First-principles data

We ran GFN1-xTB (tight binding) on WV2TiN4 [Pmm2] (-0.8% (001) biaxial strain) and found that its E_strain is 1.961 meV/atom and its average of the two in-plane principal stresses (tension taken as positive) is -5.250 GPa. We ran PBEsol on Zn4Hg2Se3Te3 [P3m1] and found that its B_0 is 51 GPa. When sodium carbide [I4_1/acd] (+2.25% (001) biaxial strain) is calculated with PET-OMAD-S (machine-learned potential), the V/N is 18.2 Å^3/atom. In experiments on unstrained NaC (I41/acd), the volume is 18.12 Å³/atom (diffraction). When SnHf2SiO8 [I-4m2] (+3% (001) biaxial strain) is calculated with LDA, the lattice strain perpendicular to the (001) planes is -1.776 %. When Ge2SnTiO6 [P4/mmm] is calculated with PBE, the V/N is 12.5 Å^3/atom. We ran r2SCAN on ThAu [Cmcm] (-3% biaxial strain in the (001) plane) and found that its unit cell dimension a is 3.736 Å, its cell length b is 11.46 Å, its unit cell dimension c is 4.758 Å, its crystal density is 13.99 g cm⁻³, its mean distance to the closest neighbouring atom is 3.050 Å and its minimum distance from Au to its nearest neighbors is 2.970 Å. When PbSi5C5Sn [Cm] is calculated with PET-OMat-S (machine-learned potential) (remark: without LO-TO splitting), the highest optical phonon frequency at Γ is 737 cm⁻¹. We ran r2SCAN on TaGaBa2O6 [P4/mmm] and found that its orientationally averaged effective hole mass (harmonic average) is 1.466 m0. We ran PBE on Pb3Ni2Co2Sb9 [Cm] and found that its V/N is 24.8 Å^3/atom. We ran PBEsol on W2TaZrN4 [R-3m] and found that its crystal density is 13.71 g cm⁻³, its mean distance to the closest neighbouring atom is 2.168 Å, its unit cell dimension a is 3.134 Å, its unit cell dimension c is 29.73 Å and its average distance from the W site to its 6 nearest neighbors is 2.174 Å. We ran LDA on TiZrPbSrO6 [I-4] and found that its V/N is 12.6 Å^3/atom. We ran PBE on InScN2 [P-3m1] (-1.2% [0001] uniaxial strain) and found that its calculated E_g (direct) is 1.208 eV. We ran PBE on full-Heusler AlFe2Ta [Fm-3m] and found that its shear modulus (VRH average) is 139.8 GPa, its modulus of elasticity (Hill average) is 346.4 GPa, its elastic tensor component C11 is 404.1 GPa, its elastic tensor component C12 is 130.3 GPa and its elastic tensor component C44 is 141.7 GPa. We ran PBE on an ultrathin sheet of ZrSeTe and found that its mean distance to the closest neighbouring atom is 2.796 Å, its geometric thickness (center to center of the outermost atoms) is 3.761 Å, its unit cell dimension a is 3.819 Å, its cell length b is 6.596 Å and its average distance from the Zr site to its 6 nearest neighbors is 2.832 Å. We ran r2SCAN on Al2Sr [Fd-3m] (using the BaAl2 cell parameters) and found that its DOS within ~0.2 eV of E_F is 0.483 states/eV per atom, its shear modulus (VRH average) is 32.48 GPa, its modulus of elasticity (Hill average) is 74.30 GPa, its elastic tensor component C11 is 76.52 GPa, its elastic tensor component C12 is 13.90 GPa and its elastic tensor component C44 is 33.28 GPa. We ran AM05 on Zn4TeO7 [F-43m] and found that its E_f is -1.16 eV per atom. We ran LDA on AgAs2 [Pnnm] (remark: doubtful: it relaxed to a cell whose proportions differ from the given one's by over 8%) and found that its E_f is 0.22 eV per atom. We ran MACE-MPA-0 (machine-learned potential) on PbGeO2 [Cmc2_1] and found that its V/N is 17.6 Å^3/atom. When BaSr2Cr6O12 [P-6] is calculated with r2SCAN, the maximum local spin moment is 2.930 μ_B. When tin monophosphide [P-3m1] is calculated with LDA, the V/N is 24.1 Å^3/atom. When Ni3Co2Fe [P2/m] (+1% (001) biaxial strain) is calculated with EAM (force field), the V/N is 11.2 Å^3/atom. We ran GW (G₀W₀@PBE) on HgZnSSe [Pmm2] (+3% (001) biaxial strain) and found that its calculated E_g (direct) is 0.658 eV. When an ultrathin sheet of arsenic triselenide (uniaxially strained by -1.6% along a shortest lattice vector) is calculated with HSE06@PBE, the electron affinity χ is 3.49 eV. We ran SevenNet-0 (machine-learned potential) on Sn2SSe [P4/mmm] (uniaxial ε_[100] = +1.6%, ε_⊥ = 0) and found that its wavenumber of the lowest-lying optical phonon at the Brillouin zone centre (negative if imaginary) is -125.8 cm⁻¹. We ran GW (G₀W₀@PBE) on orthorhombic GeS [Pnma] and found that its calculated band gap is 1.70 eV. As measured, it has a band gap of 1.65 eV (orthorhombic, direct). We ran PBEsol on Zr3Pb2BaO9 [Amm2] and found that its distance from lead to the furthest atom in its first coordination sphere is 2.354 Å. When SnPbSi3Ge5 [P1] is calculated with PET-OMat-S (machine-learned potential), the E_f is 0.11 eV per atom. When layered perovskite VSr2O4 is calculated with PBEsol (remark: doubtful), the DOS within ~0.4 eV of E_F is 0.406 states/eV per atom. We ran PBE on Sn4SeTe3 [P4/mmm] (-1.5% (001) biaxial strain) (remark: doubtful) and found that its E_strain is 5.826 meV/atom. When PbSnPBi [R3m] (at p = 1 GPa) is calculated with PBE, the ΔV/V_0 is -3.622 %. When kagome Sn6Mn6Lu [P6/mmm] (-1% (0001) biaxial strain) is calculated with PBE, the DOS within ~0.4 eV of E_F is 0.550 states/eV per atom, the near-E_F spin polarization is -14.13 %, the maximum local spin moment is 2.239 μ_B, the E_strain is 3.343 meV/atom and the average of the two in-plane principal stresses (tension taken as positive) is -2.903 GPa. Measurements on unstrained Sn6Mn6Lu (P6/mmm) find an ordered moment of 2.14 μB (for Mn, 2 K, neutron diffraction). We ran MACE-MPA-0 (machine-learned potential) on FeCo [Cmm2] (+1.5% (010) biaxial strain) and found that its V/N is 11.8 Å^3/atom. Experiment gives unstrained FeCo (Pm-3m) a volume of 11.66 Å³/atom (diffraction).